When ZnTe (F-43m) (geometry: r2SCAN-rVV10) is calculated with DFT (PBEsol) (remark: on the structure from r²SCAN+rVV10, of the electrons alone, at long wavelengths), the refractive index is 3.02 and the Δn is 0.000. Measurements on it find a refractive index of 3.06 (cubic, point group -43m, single crystal, at 589 nm).
When δ-MoN (P6<sub>3</sub>mc) is calculated with BLYP, the Mo spin magnetic moment m<sub>s</sub> is 0.00 μB.
We ran LC-ωPBE on CaTaO2N (Pmc21) (on the r2SCAN structure) and found that its theoretical minimum vertical gap between the valence and conduction bands is 7.68 eV. Experiment gives CaTaO2N (perovskite, Pnma) an optical gap of 2.4 eV (powder, from absorption onset wavelength, diffuse reflectance).
We ran B3LYP on MnB<sub>4</sub> (P2<sub>1</sub>/c) and found that its bulk modulus is 268 GPa. In the lab, it shows a bulk modulus of 254 GPa (monoclinic, Peierls-distorted, synchrotron powder X-ray diffraction in diamond anvil cell).
When MoOCl<sub>2</sub> (C2/m) is calculated with r²SCAN+rVV10, the enthalpy of formation is -1.57 eV/atom. When it is measured, the formation enthalpy is -126 kcal/mol, or -1.37 eV/atom (298 K).
We ran HSE06+D3 on mcconnellite (CuCrO<sub>2</sub>) and found that its average volume per atom is 10.7 Å³/atom. In experiments on it, the volume is 10.91 Å³/atom (diffraction).
When CdCl2-type NiCl<sub>2</sub> is calculated with PBE+U, the net spin moment is 0.67 μB/atom.
When zinc-blende BeTe is calculated with BLYP, the static k value is 8.6.